Computed values

Calculations on Ga2MgTi in P4/mmm (using the MgZrGa2 cell parameters) with DFT-PBEsol yield a phonon-limited basal-plane resistivity at room temperature of 15.82 μΩ-cm, a ρph(300 K) along c of 13.58 μΩ-cm, a λep of 0.231 and an electron MFP at room temperature of 10.57 nm.
Calculations on BIn2NSb2 in Cm with PET-OMat-S (machine-learned potential) yield a Hill-averaged shear modulus GH of 23.61 GPa, an E_Hill of 62.39 GPa, a Poisson's ratio (Voigt–Reuss–Hill average) of 0.321, a polycrystalline P-wave velocity of 3.825 km/s, a vt (polycrystal) of 1.963 km/s and an elastic Debye temperature θD of 231.9 K.
With DFT-PBEsol, we obtain for ordered MgSe0.5Te0.5 in I-42d an average volume per atom of 30 Å³ per atom.
With HISS, we obtain for Al2MnPb in I4/mmm an average volume per atom of 20 Å³ per atom.
Calculations on AlAuZr in F-43m with DFT-r2SCAN yield a directional harmonic mean hole mass ⟨1/mh*⟩⁻¹ of 0.303 m_e.
With MS-PBEl, we obtain for Zn5AgSi in P4/mmm an average volume per atom of 16 Å³ per atom.
With PET-MAD-S 1.6 (machine-learned potential), we obtain for V2AlC MAX phase in P63/mmc (-2% uniaxial strain along [11-20]) an E_strain of 4.666 meV/atom and a uniaxial stress (tension positive) of -6.424 GPa.
Calculations on Pd4Au in Immm (+1.5% biaxial strain in the (010) plane) with DFT-HSE06 yield a density of states within about 0.2 eV of the Fermi energy of 0.895 states/eV per atom.
With DFT-HSE06, we obtain for BiCl6LiRb2 in Fm-3m a density of 3.401 g cm⁻³, an average nearest-neighbor distance of 2.819 angstrom, a unit cell dimension a of 10.54 angstrom and a mean distance d_avg of the 6 nearest atoms from the Bi site of 2.693 angstrom.
With Stillinger-Weber (force field), we obtain for Cd7S4Se2Te in Cm (remark: without LO-TO splitting) a highest-frequency Γ mode without LO–TO splitting of 370 cm⁻¹.
With DFT-PBEsol, we obtain for Br6HfK2 in C2/m a formation enthalpy of -1.7 eV/atom.
Calculations on Zr5Ir in Cmmm (on the lattice of Nb5Ir) with DFT-r2SCAN yield an average nearest-neighbor distance of 2.771 angstrom and a mean distance d_avg of the 8 nearest atoms from the Zr site of 2.825 angstrom.
Calculations on zinc-blende GaN in F-43m (-2% biaxial strain in the (110) plane) with DFT-r2SCAN yield an average volume per atom of 11 Å³ per atom. In the lab, unstrained GaN (P63mc) shows a volume of 11.52 Å³/atom (diffraction).
Calculations on WGeSi in C2/m with SCAN yield a density of states within about 0.2 eV of the Fermi energy of 0.104 states/eV per atom.
With PET-OMat-S (machine-learned potential), we obtain for Al2Co3Zn in P4/mmm (remark: without LO-TO splitting) a highest-frequency Γ mode without LO–TO splitting of 385 cm⁻¹.
Calculations on AlAs in P42/mnm (-1.2% uniaxial strain along [110]) with DFT-r2SCAN (remark: without LO-TO splitting) yield a highest-frequency Γ mode without LO–TO splitting of 381 cm⁻¹. Measurements on unstrained AlAs (zinc blende, F-43m) find a highest zone-centre phonon of 363 cm⁻¹ (Raman).